DFT results

La2InO2 [I4/mmm], +1.6% biaxial strain in the (001) plane | r2SCAN+SOC | ΔE vs. the undeformed cell: 3.453 meV atom⁻¹ | avg. in-plane stress (+ = tension): 0.914 GPa
La₂N₄NbO₂Ta [Pm] | HLE16 (remark: doubtful) | average electron effective mass: 4.55 m₀
cubic perovskite BaFeO₃, uniaxially strained by -2.4% along [111] | DFT (r2SCAN) | average DOS within approximately ±0.2 eV of the Fermi level: 0.136 states/eV per atom | spin polarization near the Fermi level: 59.62 % | maximum local spin moment: 3.437 μ_B | ΔE vs. the undeformed cell: 6.887 meV atom⁻¹ | uniaxial stress (+ tensile, − compressive): -7.307 GPa
magnesium manganese selenide (Mg₂MnSe₃) [Imm2] | DFT-PBEsol | average electron effective mass: 1.78 m₀
AgCu2Sn4 [C2/m] | DFT (r2SCAN) | volume per atom: 21.1 A^3/atom
TaWMo₃ intermetallic [Cm] | EAM (force field) | volume per atom: 16.1 A^3/atom
VRe [P21/m], +4.5% shear strain between [010] and [100] | TPSS | average DOS within approximately ±0.2 eV of the Fermi level: 0.597 states/eV per atom | Fermi-surface average of v_F: 5.205 10⁵ m/s
cadmium mercury sulfide (Cd₃HgS₄) [Pm3̄m] | DFT (LDA) | average DOS within approximately ±0.2 eV of the Fermi level: 0.165 states/eV per atom
magnesium copper palladium germanide (Mg₄CuPdGe₂) [P6̄m2] | SCAN | computed band gap: 0.00 eV
Cd2Be3Te5 [I-4m2] | hybrid DFT (HSE06) | computed band gap: 2.52 eV
PS [P-3m1] | r2SCAN+D3(BJ) | density: 2.847 g/cm³ | mean NN distance: 2.377 Å | lattice constant a: 3.404 Å | length of lattice vector c: 21.99 Å | mean radius of the first coordination shell around the phosphorus site: 2.412 Å; vs expt.: PS (α, C2/c): density 2.26 g/cm³
weberite CrF₇Na₂Ni, (001)-plane biaxial strain: -1.5% | SevenNet-l3i5+D3(BJ) (machine-learned potential) | ΔE vs. the undeformed cell: 2.577 meV atom⁻¹ | avg. in-plane stress (+ = tension): -2.223 GPa
nickel molybdenum fluoride (NiMoF₆) [R3̄] | M06-SX | net spin moment: 0.00 μB per atom
Mg₃S₂Se [Cc] | WC (remark: doubtful: it includes the strain energy of another functional's geometry) | formation energy per atom: -1.37 eV per atom
In₂Ir₂PdTi₃Zn [Amm2], in the Zr₃Ir₂PdZnIn₂ lattice | DFT-PBEsol | average DOS within approximately ±0.2 eV of the Fermi level: 0.746 states/eV per atom
lithium vanadium oxide (Li₃VO₄) [I4̄3m] | hybrid DFT (HSE06) | volume per atom: 8.3 A^3/atom; vs expt.: Li3VO4 (Pmn21): volume 10.65 Å³/atom (diffraction)
CsAuO [I4/mmm] | CAM-B3LYP | computed direct gap E_g,dir: 5.331 eV | G_H: 9.30 GPa | isotropic Young's modulus in the Voigt–Reuss–Hill (VRH) scheme: 24.81 GPa | C11: 43.05 GPa | C12: 16.88 GPa | C13: 15.70 GPa
Al₃AsGa₄P₆ [R3m], in the In₄Al₃P₆As lattice | hybrid DFT (HSE06) | computed band gap: 1.68 eV
NaBaCdBi intermetallic [F4̄3m] | TASK | average electron effective mass: 0.19 m₀
SSeW [P6̄m2], (0001)-plane biaxial strain: +0.5% | rev-vdW-DF2 | average electron effective mass: 0.44 m₀
CsCl-type BiTh | SOGGA11 | C44: 39.56 GPa | VRH Poisson's ratio: 0.362 | longitudinal sound velocity v_l (polycrystalline): 2.993 km s⁻¹ | transverse acoustic velocity v_T in polycrystalline form: 1.391 km s⁻¹ | θ_D from elastic constants: 152.4 K
Fe₄Pt₃Ag₂ intermetallic [C2/m] | EAM (force field) (remark: without LO-TO splitting) | top zone-centre optical mode: 239 1/cm
Cu₄Zn₃ intermetallic [Immm] | hybrid DFT (HSE06) | average DOS within approximately ±0.2 eV of the Fermi level: 0.232 states/eV per atom
Pt2Au3 [R-3m], at 4 GPa | DFT-PBEsol | volume per atom: 15.8 A^3/atom